Computed values

PBE+D3 predicts that a free-standing 2D crystal of ordered InTe₀.₅Se₀.₅ (space group R3m) (1-layer slab) (remark: doubtful) has a valence band maximum below the vacuum level of 5.59 eV. vdW-DF predicts that Sn2SSe (space group Pmn21) has a calculated VBM–CBM gap of 0.87 eV. LDA predicts that a film, in (110) orientation, of S2 Si1 (~10 Å thick, outermost S replaced by Te) has a valence band maximum below the vacuum level of 5.62 eV. r2SCAN predicts that C1 Si3 (space group R3̄m) has a unit-cell edge length a of 3.430 angstrom and a c-axis length of 34.90 angstrom. PBE+D3(BJ) predicts that a sheet of Sn2S3Se (space group Pmc21) (1 layer) (remark: doubtful) has an electron affinity χ of 5.33 eV. PBE predicts that La1 Lu1 O3 (space group Pnma) has an atomic volume of 14.7 Å³ per atom. PBEsol gives ordered Hg₀.₄Zn₀.₆S₀.₈Se₀.₂(112̄0) surface (space group R3m) (film thickness 7.9 Å) a surface energy of 0.29 J/m^2. mBJ predicts that ordered Na₁.₂₅Li₀.₇₅O (space group P4̄3m) has an electron band mass of 0.60 m0. PBEsol predicts that a neutral Al vacancy (VAl) (site 2 of 2) in thiogallate-type CdAl₂S₄ (35-atom cell, chemical potentials of the pure elements) has an E_f of 6.72 eV. PBE+D3(BJ) predicts that O2 Sn1(0001) surface (space group P3₂21) (film thickness 10.4 Å) has a calculated minimum direct band gap of 1.785 eV. Experiment gives bulk O2 Sn1 (tetragonal, P42/mnm) a band gap of 3.6 eV. r2SCAN gives Te incorporated on the As sublattice (TeAs) (next to 2 Al and 2 In) in Al1 As2 In2 Sb1 (space group Imm2) (25% Te substitution) a unit-cell edge length a of 4.543 angstrom, a cell parameter along the b axis of 4.376 angstrom, a c-axis length of 18.41 angstrom, an avg. dopant–NN distance (4 neighbors) of 2.856 angstrom and a ΔV_atom/V_atom of 6.357 %. PBE predicts that Ga1 In2 N4 Y1(010) surface (space group Cm) (film thickness 8.9 Å) has a surface energy of 1.06 J/m^2. PBE predicts that Co1 Ni1 Si4(112̄0) surface (space group R3̄m) (film thickness 3.8 Å) has a near-Fermi-level density of states (DOS, window half-width ≈ 0.2 eV) of 0.499 states/eV per atom. HSE06@PBE gives the (11-20) surface of CuPt-ordered InAlP2 (space group R3m) (4.0 Å film) an electron affinity χ of 3.40 eV. r2SCAN+D3(BJ) predicts that a free-standing 2D crystal of H2 O2 Zn1 (space group P3̄m1) (2 monolayers) has a calculated minimum direct band gap of 3.000 eV. SevenNet-l3i5+D3(BJ) (machine-learned potential) predicts that hexagonal La₂O₂S has an atomic volume of 19.5 Å³ per atom. As measured, it has a volume of 19.70 Å³/atom (diffraction). PET-OMat-S (machine-learned potential) gives Co1 Ru1 Si2 (space group P2₁) an atomic volume of 12.1 Å³ per atom. PBEsol gives O incorporated on the N sublattice (ON) in As2 Ga4 N1 P1 (space group I4̄) (substituted fraction x = 1/4) a calculated maximum bandgap in the neighbourhood of the Fermi energy of 0.226 eV and a calculated HOMO-LUMO gap of 0.000 eV. r2SCAN gives Mg4 O7 Zn3(100) surface (space group C2/m) (film thickness 9.5 Å) a valence band maximum below the vacuum level of 4.43 eV. PBE+D3(BJ) gives a free-standing 2D crystal of Pt1 Se4 Zr1 (space group P2/m) (2 monolayers) (remark: doubtful: the cells may differ in a second way, such as a distortion that only some of them made, so their differences needn't come from the stated change) an average distance from each atom to its closest neighbor of 2.558 angstrom, a height difference Δz between the highest and lowest atoms of 9.152 angstrom and an average spacing between neighboring layers of 5.749 angstrom. r2SCAN gives Cu3 Ni5 (space group I4/mmm) (remark: doubtful) a near-Fermi-level density of states (DOS, window half-width ≈ 0.4 eV) of 0.988 states/eV per atom and a spin polarization near the Fermi level of -61.80 %. HSE06@PBE predicts that a sheet of orthorhombic GeS (space group Pnma) (3 layers) has a valence band maximum below the vacuum level of 5.40 eV. When GeS (orthorhombic layered, Pnma) is measured, the ionisation energy is 5.74 eV (XPS). PBEsol predicts that Mo incorporated on the Ta sublattice (MoTa) in Ag1 O3 Ta1 (space group R3̄c) (substituted fraction x = 1/8) has a substitutional energy of 3.70 eV. HSE06@PBE predicts that ordered Sn₀.₂₅Ge₀.₅Si₀.₂₅O₂ (space group C2) has a calculated maximum bandgap in the neighbourhood of the Fermi energy of 4.754 eV and a calculated HOMO-LUMO gap of 4.754 eV.